ThOTe (P4/nmm): theory against experiment

Volume. Calculations give 21.99 Å³/atom with DFT (PBE), 24.44 Å³/atom with hybrid DFT (HSE06), 21.14 Å³/atom with MS2, 21.02 Å³/atom with DFT (PBEsol), 21.98 Å³/atom with optB88-vdW, 21.73 Å³/atom with SCAN, 20.61 Å³/atom with DFT-LDA, 22.02 Å³/atom with SevenNet-l3i5 (machine-learned potential), 24.4 Å³/atom with DFT (r2SCAN), 21.56 Å³/atom with optB86b-vdW, 24.34 Å³/atom with r²SCANh, 21.71 Å³/atom with r²SCAN+rVV10, 21.82 Å³/atom with r²SCAN+D4 and 21.24 Å³/atom with vdW-DF-cx. Measurements give 21.27 Å³/atom (100 K, diffraction) and 21.47 Å³/atom (diffraction).

Lattice constant a. Calculations give 4.114 Å with MS2, 4.134 Å with rev-vdW-DF2, 4.13 Å with vdW-DF3-opt2, 4.13 Å with SCAN, 4.1 Å with DFT (PBEsol), 4.083 Å with HSE06+D3, 4.148 Å with optB88-vdW, 4.126 Å with r²SCAN+D4, 4.134 Å with revTPSS, 4.079 Å with DFT-LDA, 4.118 Å with vdW-DF-cx, 4.132 Å with optB86b-vdW, 4.173 Å with rVV10 and 4.136 Å with DFT (PBE). In the lab it is 4.12 Å (PbFCl type, X-ray diffraction) and 4.118 Å (PbFCl type).